Computed values

| Formula | Symmetry | Theory | Result | expt. |
|---|---|---|---|---|
| CaF2 | Pnma | AFQMC on the volume (with the RPA's size correction) | volume from auxiliary-field quantum Monte Carlo 12.37 A^3/atom; relative AFQMC correction to the equilibrium volume 0.8 %; bulk modulus from auxiliary-field quantum Monte Carlo 81 GPa | bulk modulus = 74 GPa (powder, diamond-anvil X-ray diffraction); CaF2 (Fm-3m): volume = 13.59 Å³/atom (diffraction) |
| zinc silicon nitride (ZnSiN2) | I-42d, No. 122 | AFQMC on the volume (with the RPA's size correction) | volume from auxiliary-field quantum Monte Carlo 10.30 A^3/atom; relative AFQMC correction to the equilibrium volume 0.7 %; bulk modulus from auxiliary-field quantum Monte Carlo 211 GPa | - |
| Lu2BeO4 | I4/mmm | AFQMC on the volume (with the RPA's size correction and r2SCAN's curve) | volume from auxiliary-field quantum Monte Carlo 10.05 A^3/atom; bulk modulus from auxiliary-field quantum Monte Carlo 206 GPa | - |
| ScSbO4 | P2/c, No. 13 | AFQMC on the volume (with the RPA's size correction) | volume from auxiliary-field quantum Monte Carlo 11.54 A^3/atom; relative AFQMC correction to the equilibrium volume -1.0 %; bulk modulus from auxiliary-field quantum Monte Carlo 183 GPa | - |
| Y2BeO4 | I4/mmm, No. 139 | AFQMC on the volume (with the RPA's size correction and r2SCAN's curve) | volume from auxiliary-field quantum Monte Carlo 10.33 A^3/atom; bulk modulus from auxiliary-field quantum Monte Carlo 202 GPa | Y2BeO4 (Pnma): volume = 12.98 Å³/atom (diffraction) |
| FrK2As | P-3m1, No. 164 | AFQMC on the volume (with the RPA's size correction) | volume from auxiliary-field quantum Monte Carlo 40.79 A^3/atom; relative AFQMC correction to the equilibrium volume -3.5 % | - |
| chalcopyrite-type CuPN2 | - | AFQMC on the volume (with the RPA's size correction) | volume from auxiliary-field quantum Monte Carlo 9.60 A^3/atom; relative AFQMC correction to the equilibrium volume 0.3 %; bulk modulus from auxiliary-field quantum Monte Carlo 220 GPa | - |
| Ba4SnC3 | C2/m, No. 12 | AFQMC on the volume (with the RPA's size correction) | volume from auxiliary-field quantum Monte Carlo 31.83 A^3/atom; relative AFQMC correction to the equilibrium volume -2.0 %; bulk modulus from auxiliary-field quantum Monte Carlo 35 GPa | - |
| KBaAs | F-43m, No. 216 | AFQMC on the volume (with the RPA's size correction) | volume from auxiliary-field quantum Monte Carlo 39.16 A^3/atom; relative AFQMC correction to the equilibrium volume -1.1 %; bulk modulus from auxiliary-field quantum Monte Carlo 24 GPa | - |
| ThTiO4 | I41/a | AFQMC on the volume (with the RPA's size correction and r2SCAN's curve) | volume from auxiliary-field quantum Monte Carlo 13.08 A^3/atom; bulk modulus from auxiliary-field quantum Monte Carlo 178 GPa | - |
| YAlB2O6 | C2/c, No. 15 | AFQMC on the volume (with the RPA's size correction) | volume from auxiliary-field quantum Monte Carlo 8.61 A^3/atom; relative AFQMC correction to the equilibrium volume -0.1 %; bulk modulus from auxiliary-field quantum Monte Carlo 228 GPa | - |
| Tl2BaGeTe4 | I-42m, No. 121 | AFQMC on the volume (with the RPA's size correction) | volume from auxiliary-field quantum Monte Carlo 34.64 A^3/atom; relative AFQMC correction to the equilibrium volume -2.8 %; bulk modulus from auxiliary-field quantum Monte Carlo 21 GPa | - |
| MgW2N4 | R-3m, No. 166 | AFQMC on the volume (with the RPA's size correction and r2SCAN's curve) | volume from auxiliary-field quantum Monte Carlo 9.54 A^3/atom; bulk modulus from auxiliary-field quantum Monte Carlo 308 GPa | - |
| ordered Mg2Ge0.25Si0.75O4 | P-4m2, No. 115 | AFQMC on the volume (with the RPA's size correction) | volume from auxiliary-field quantum Monte Carlo 9.57 A^3/atom; relative AFQMC correction to the equilibrium volume 0.5 %; bulk modulus from auxiliary-field quantum Monte Carlo 204 GPa | - |
| ZnBeSi2N4 | I-4, No. 82 | AFQMC on the volume (with the RPA's size correction) | volume from auxiliary-field quantum Monte Carlo 9.33 A^3/atom; relative AFQMC correction to the equilibrium volume 0.5 %; bulk modulus from auxiliary-field quantum Monte Carlo 217 GPa | - |
| Ba2AgSb | Fm-3m, No. 225 | AFQMC on the volume (with the RPA's size correction) | volume from auxiliary-field quantum Monte Carlo 35.10 A^3/atom; relative AFQMC correction to the equilibrium volume -0.3 %; bulk modulus from auxiliary-field quantum Monte Carlo 34 GPa | - |
| Rb3OI | Pm-3m, No. 221 | AFQMC on the volume (with the RPA's size correction and r2SCAN's curve) | volume from auxiliary-field quantum Monte Carlo 34.05 A^3/atom; bulk modulus from auxiliary-field quantum Monte Carlo 19 GPa | - |
| LuZrO3F | R-3m | AFQMC on the volume (with the RPA's size correction and r2SCAN's curve) | volume from auxiliary-field quantum Monte Carlo 11.74 A^3/atom | - |